Within Boltzmann equation in r2SCAN+rVV10, In3Se4 in No. 1 (temperature: 300) is found to have a ⟨Γ/ω⟩ (phonon BTE, r2SCAN, 300 K) of 8.42 %. h-MgO in No. 194 (temperature: 300, mass of: O, mass: 24.3) was studied in Boltzmann equation in r2SCAN, with O's mass set to 24.3, where its average lattice thermal conductivity at 300 K (BTE, r2SCAN) with the atomic mass of one element changed equals 91.47 W/m·K, its r2SCAN Boltzmann-transport lattice thermal conductivity κl along the best-conducting direction at 300 K after mass substitution on one element equals 146.09 W/m·K, its lattice thermal conductivity along the least conductive direction at 300 K (BTE, r2SCAN, one element's atomic mass modified) equals 64.16 W/m·K, its lattice thermal conductivity anisotropy κ_max/κ_min at 300 K with one element's mass changed (BTE, r2SCAN) equals 2.28, its isotopically pure average lattice thermal conductivity at 300 K (r2SCAN, BTE, one element's mass changed) equals 99.34 W/m·K and its mean phonon Γ/ω at 300 K (r2SCAN BTE, atomic mass of one species altered) equals 0.58 %. Within r²SCAN, TmHF2 in No. 164 is found to have a D_calc of 6.54 g/cm^3. LaBO3 in No. 51 was studied in r²SCAN, where its calculated E_gap equals 4.82 eV. Within r²SCAN, MgK2Te2 in No. 36 is found to have a r2SCAN electronic dielectric constant of 4.15. Within r2SCAN+rVV10, m-ZrO2 is found to have a D_calc of 5.84 g/cm^3 and an atomization energy per atom of 7.69 eV per atom. Experimentally, it has a density of 5.73 g/cm³ (monoclinic, free from Hf) and a cohesive energy of 7.562 eV per atom (monoclinic, 0 K). Within HSE, BC20BrF14 in No. 2 is found to have a calculated lowest direct bandgap of 2.72 eV. Within r2SCAN+rVV10, NaCuAl2Te4 in C2/m is found to have a net magnetic moment μ of 0.00 μB per atom. Within r2SCAN, Reuss's bound at 300 K, Sc8O in No. 164 is found to have a r2SCAN Reuss-averaged bulk modulus at 300 K of 64.8 GPa. BaTa2O6 in Fm-3m was studied in r²SCAN, where its shear modulus of elasticity equals 127 GPa and its Young's modulus E equals 319 GPa. Within r²SCAN, LiSbP2S6 in No. 146 is found to have an incompressibility of 17 GPa. Within r²SCAN, MgSi2B2O8 in Pnma is found to have a D_calc of 3.01 g/cm^3, a formation energy with respect to competing phases of 54 meV per atom and an atomization energy per atom of 6.38 eV per atom. Within r²SCAN, Li6Zn2In4Ga8Se12S5 in P-3m1 is found to have a calculated Kane energy at the minimum direct band gap of 1.66 eV. Within r2SCAN+rVV10, BaB2N2F2 in P-3 is found to have a volume of 13.6 Å^3/atom. Ag2CaSiSe4 in No. 23 was studied in r²SCAN, where its calculated E_gap equals 0.49 eV. VWMo in P3m1 (spin-orbit: if heavy) was studied in Ziman's formula (on r2SCAN's electron-phonon coupling, with PBEsol's spin-orbit correction), where its d ln ρe-ph/dT at T = 300 K (r2SCAN, SOC-corrected where applicable) equals 0.392 % per K. Within r²SCAN, Co8K3Te8 in No. 123 is found to have an enthalpy of formation of -0.29 eV per atom. Within r2SCAN+D4, GeSe in Cmcm is found to have a volume of 26.6 Å^3/atom. When GeSe (Pnma) is measured, the volume is 22.91 Å³/atom (diffraction). Within r²SCAN, ilmenite NiTiO3 in R-3 is found to have an incompressibility of 202 GPa. The (10-12) surface of Bi3Au2 in No. 194 was studied in r2SCAN+rVV10, where its γ_surf equals 0.68 J m⁻². Within Eliashberg theory (on r2SCAN's linear response, with PBEsol's spin-orbit correction), TaTi3N4 in No. 221 (spin-orbit: if heavy) is found to have a ξ0 (clean limit, r2SCAN + any SOC correction) of 22 nm, a r2SCAN pairing gap variation over the Fermi surface, with spin-orbit correction if any of 37 % and a λ⟨ω²⟩ (r2SCAN, with any SOC correction) of 1288 meV². TiNb3 in Immm was studied in r²SCAN, where its incompressibility equals 155 GPa. V2Nb2ZrO6 in No. 63 was studied in r2SCAN+U, where its net magnetic moment μ equals 0.00 μB per atom. Within AMSET without the carriers' screening of phonons (r2SCAN's bands fitted to HSE06's, with spin-orbit coupling), Ba3GaN3 in Pnma (temperature: 900, bands: hse06, carriers: electrons, doping: 19) is found to have an n-type carrier mobility at 900 K computed with AMSET of 13 cm² V⁻¹ s⁻¹, an electron drift mobility along the second-best axis at T = 900 K from AMSET of 14 cm² V⁻¹ s⁻¹, a Fröhlich scattering fraction for electrons in the impurity-free crystal at 900 K of 96 %, an inverse electron lifetime due to polar phonons in the impurity-free crystal at 900 K of 336.9 per ps, an electron mobility at n = 10¹⁹ cm⁻³ and 900 K (AMSET) of 12 cm² V⁻¹ s⁻¹ and an electrical conductivity at an electron concentration of 10¹⁹ cm⁻³ and 900 K (AMSET) of 19 S/cm. Within r2SCAN+rVV10, BiNaTe2 in No. 227 is found to have an incompressibility of 34 GPa. half-Heusler SnAuMg was studied in r²SCAN, where its enthalpy of formation equals -0.47 eV per atom. K2TaWO6 in Fm-3m was studied in r²SCAN, where its D_calc equals 7.23 g/cm^3, its formation energy with respect to competing phases equals 14 meV per atom, its atomization energy per atom equals 6.07 eV per atom and its D(EF) equals 0.17 per eV per atom. Within r²SCAN, Ca3Al2Si3O12 in Ia-3d is found to have a shear modulus of elasticity of 109 GPa and a Young's modulus E of 269 GPa. Experimentally, it has a shear modulus of 108.9 GPa (cubic garnet, single crystal, Brillouin spectroscopy). Within r2SCAN+D4, Zr4CN2Cl2 in No. 164 is found to have an enthalpy of formation of -1.78 eV per atom. WBa3O6 in No. 87 was studied in r2SCAN+U, where its volume equals 16.6 Å^3/atom. Within r²SCAN, Ge7Te8 in Fm-3m is found to have a calculated E_gap of 0.00 eV. Within r²SCAN, the (10-10) surface of BiBaK in No. 194 is found to have a γ_surf of 0.36 J m⁻².